Computed values

When hexagonal delafossite CuScO2(11-20) surface (t_film = 8.0 Å) is calculated with GGA-PBE, the EA is 1.80 eV. When orthorhombic SnS(010) surface (space group Pnma) (t_film = 8.0 Å) is calculated with SCAN, the EA is 4.03 eV. When SnS (Pnma) is measured, the electron affinity is 3.65 eV (single crystal, 300 K, XPS and IPES). When polar orthorhombic ZrO2(100) surface (t_film = 13.1 Å) is calculated with HSE06@PBE (remark: doubtful: the cells may differ in a second way, such as a distortion that only some of them made, so their differences needn't come from the stated change), the EA is 3.00 eV. In the lab, ZrO2 (phase not stated) shows an electron affinity of 2.07 eV. We ran DFT-LDA on a sheet of Bi2Te3 (space group R-3m) (3 layers) and found that its EA is 4.73 eV. When Bi2Te3 (R-3m) is measured, the electron affinity is 5.2 eV. When a sheet of Bi2SSe2 (space group R-3m) (3 layers) is calculated with HSE, the EA is 5.03 eV. We ran HSEsol on a 2D sheet of monoclinic GePtS2Se2 (space group P2/m) (layer count 2) and found that its EA is 4.80 eV. We ran r²SCAN on tetragonal HfO2(100) surface (t_film = 5.3 Å) and found that its EA is 1.82 eV. Experimentally, HfO2 (phase not stated) has an electron affinity of 2.5 eV. We ran GGA-PBE on a 2D sheet of BiSbSe2Te and found that its EA is 4.83 eV. We ran HSE06@PBE on orthorhombic ordered Sn0.5Ge0.5O2(010) surface (space group Cmmm) (t_film = 13.1 Å) and found that its EA is 6.28 eV. We ran PBE+D3(BJ) on a 2D sheet of monoclinic Hf2ZrSe6 (space group C2/m) (layer count 3) and found that its EA is 5.14 eV. We ran GGA-PBE on trigonal In2NP(11-20) surface (space group P3m1) (t_film = 3.9 Å) and found that its EA is 3.82 eV. We ran r²SCAN on orthorhombic InCl(100) surface (space group Cmcm) (t_film = 6.4 Å) and found that its EA is 3.30 eV. When a 2D sheet of rhombohedral BiSbS3 (space group R3m) (layer count 3) is calculated with HSE (remark: doubtful), the EA is 5.02 eV. When the (010) surface of Ta2O5 (space group Cmmm) (6.5 Å film) is calculated with GGA-PBE, the EA is 3.73 eV. As measured, Ta2O5 (phase not stated) has an electron affinity of 3.3 eV. We ran DFT-LDA on monoclinic GeSiN2O(010) surface (space group Cc) (t_film = 11.3 Å) and found that its EA is 4.24 eV. When monoclinic Sn2SiGe3(010) surface (space group Cm) (4.3 Å thick hydrogen-passivated film) is calculated with GGA-PBE, the EA is 3.29 eV. We ran r²SCAN on the (010) surface of marcasite-type FeSe2 (space group Pnnm) (11.6 Å film) (remark: doubtful) and found that its EA is 4.90 eV. When a 2D sheet of orthorhombic SnO (space group Pmn21) (1 ML) is calculated with rVV10, the EA is 3.06 eV. When SnO (P4/nmm) is measured, the electron affinity is 3.8 eV (printed film about 4 nm thick, UPS). When a 2D sheet of monoclinic ordered Sn0.5Ge0.5Se0.5Te0.5 (space group Pm) (layer count 2) is calculated with RPBE (remark: doubtful), the EA is 3.30 eV. When orthorhombic ordered Ga0.5Al0.5N(010) surface (space group Pmc21) (t_film = 16.5 Å) is calculated with HSE06@PBE, the EA is 3.21 eV. We ran GGA-PBE on a sheet of SnPtS4 and found that its EA is 4.77 eV. We ran HSE06@PBE on the (100) surface of Cd2ZnTe3 (space group Imm2) (8.9 Å film) and found that its EA is 3.48 eV. When the (001) surface of ScInN2 (space group I41/amd) (6.8 Å film) is calculated with LAK, the EA is 3.34 eV. We ran r²SCAN on the (100) surface of MgTaNbO6 (space group P-421m) (9.5 Å film) and found that its EA is 5.00 eV. When the (10-10) surface of 4H-SiC (space group P63mc) (10.7 Å film, hydrogen-capped) is calculated with PW91, the EA is 2.46 eV. When a thin (101)-oriented layer of Bi2O2Te (around 8 Å in thickness, indices relative to the ordered structure's axes) is calculated with r2SCAN+D3(BJ), the EA is 3.02 eV. When a 2D sheet of tungstenite (WS2) (space group P63/mmc) (layer count 2) is calculated with LAK, the EA is 3.91 eV. Experimentally, WS2 (R3m) has an electron affinity of 3.62 eV (film, 1 layer, inverse photoemission with UPS). We ran GGA-PBE on cubic CsO4Cl(001) surface (space group F-43m) (t_film = 12.1 Å) and found that its EA is 1.71 eV. We ran GGA-PBE on ilmenite-type CdSnO3(11-20) surface (t_film = 5.5 Å) and found that its EA is 5.26 eV. When wurtzite AlN(10-10) surface (t_film = 5.4 Å) is calculated with MS2, the EA is 2.99 eV. When AlN (wurtzite, P63mc) is measured, the electron affinity is 1.9 eV (298 K). When the (100) surface of In2AlAs3 (space group I-4m2) (8.5 Å film) is calculated with GGA-PBE, the EA is 3.99 eV. We ran DFT-LDA on the (11-20) surface of B2NP (space group R3m) (7.3 Å film) and found that its EA is 5.11 eV.